DFT results

trigonal SeTeZr (space group No. 156) / LDA / near-Fermi-level density of states (DOS, window half-width ≈ 0.4 eV) 0.314 states/eV per atom
orthorhombic molybdenum monoboride, under biaxial strain of +3.6% in the (100) plane / vdW-DF3-opt2 / cell volume per atom 11 Å3/atom [measured: unstrained MoB (I41/amd): volume 10.23 Å³/atom (diffraction)]
tetragonal zirconium vanadium carbide (ZrV5C6) (space group No. 123) / LDA / near-Fermi-level density of states (DOS, window half-width ≈ 0.4 eV) 0.563 states/eV per atom
tetragonal intermetallic MnMo3Co4 (space group No. 139) / GGA-PBEsol / bulk modulus 268 GPa
orthorhombic intermetallic PtAg5 (space group No. 65) / HSE06 / near-Fermi-level density of states (DOS, window half-width ≈ 0.2 eV) 0.225 states/eV per atom
monoclinic tin silicide (SnSi5) (space group No. 10) / revM11 (remark: doubtful) / computed band gap 4.3 eV
monoclinic ordered In0.2Ga0.8P0.8Sb0.2 (space group No. 8) / N12 / formation energy from the elements -0.3 eV/atom
tetragonal barium zirconium tin oxide (Ba2ZrSnO6) (space group No. 87) / LDA (remark: doubtful: it includes the strain energy of another functional's geometry) / formation energy from the elements -3.2 eV/atom
trigonal iridium silicide (Ir3Si2) (space group No. 164) / GGA-PBEsol / lowest zone-centre optic mode frequency (negative when imaginary) 139.9 cm⁻¹ / phonon-limited basal-plane resistivity at 300 K 3.570 μΩ·cm / 300 K lattice-scattering resistivity along c 5.139 μΩ·cm / electron-phonon coupling constant λ 0.165 / electronic mean free path ℓ at 300 K 34.29 nm
monoclinic GePbSi6 (space group No. 8) / optB86b-vdW / formation energy from the elements 0.2 eV/atom
Pt2Mo-type Ni2V / r2SCAN+SOC / near-Fermi-level density of states (DOS, window half-width ≈ 0.2 eV) 0.823 states/eV per atom
rhombohedral ordered Mg0.4Cd0.6S (space group No. 166) / r²SCAN / εs 22
hexagonal intermetallic Ru5Ni (space group No. 187) / HSE06 (remark: without LO-TO splitting) / ω_max(Γ) 265 cm⁻¹
tetragonal ordered Ba0.5Sr0.5MgSi0.25Ge0.75 (space group No. 107) / r²SCAN / density 3.995 g/cm^3 / mean NN distance 3.009 Å / lattice constant a 6.521 Å / length of lattice vector c 15.50 Å / mean separation ⟨d⟩ between silicon and its 4 closest neighbors 2.799 Å / mean separation ⟨d⟩ between germanium and its 4 closest neighbors 2.834 Å
tetragonal magnesium palladium selenide (MgPd5Se) (space group No. 123) / GGA-PBEsol / near-Fermi-level density of states (DOS, window half-width ≈ 0.2 eV) 0.281 states/eV per atom / polycrystalline shear modulus in the Voigt-Reuss-Hill approximation 56.51 GPa / polycrystalline Young's modulus (Hill) 150.9 GPa / single-crystal elastic constant C11 211.5 GPa / single-crystal elastic constant C12 120.5 GPa / single-crystal elastic constant C13 126.7 GPa
TiTaVRh (space group F-43m) / HSE06 (remark: doubtful: it includes the strain energy of another functional's geometry) / formation energy from the elements -0.4 eV/atom